Computed values

Al₆Ge (Fm-3m) | r2SCAN | volume: 18.1 Å³ per atom
In2AsN (P3) | r2SCAN+rVV10 | volume: 21.3 Å³ per atom
PdB (Fm-3m) | r2SCAN | volume: 11.2 Å³ per atom
TiMoPt₂ (Pmmn) | r2SCAN | volume: 15.3 Å³ per atom
MgSc2WTe6 (C2/m) | r2SCAN+rVV10 | volume: 28.7 Å³ per atom
In₂MoO₃ (P3) | r2SCAN | volume: 15.2 Å³ per atom
CPN₃ (P2₁) | r2SCAN+rVV10 | volume: 8.5 Å³ per atom
Hf₂Ti₅ (R-3m) | PBEsol | volume: 18.1 Å³ per atom
BaHfAg₄ (P6/mmm) | r2SCAN | volume: 24.4 Å³ per atom
CuAsF5 (C2/c) | r2SCAN+rVV10 | volume: 13.0 Å³ per atom
Ca₂Bi₂(AsO₄)(PO₄)₂Cl (P1) | r2SCAN | volume: 15.0 Å³ per atom
GeSe (germanium monoselenide) (P2₁3) | r2SCAN | volume: 25.1 Å³ per atom [lab value: GeSe (Pnma): volume = 22.57 Å³/atom (diffraction)]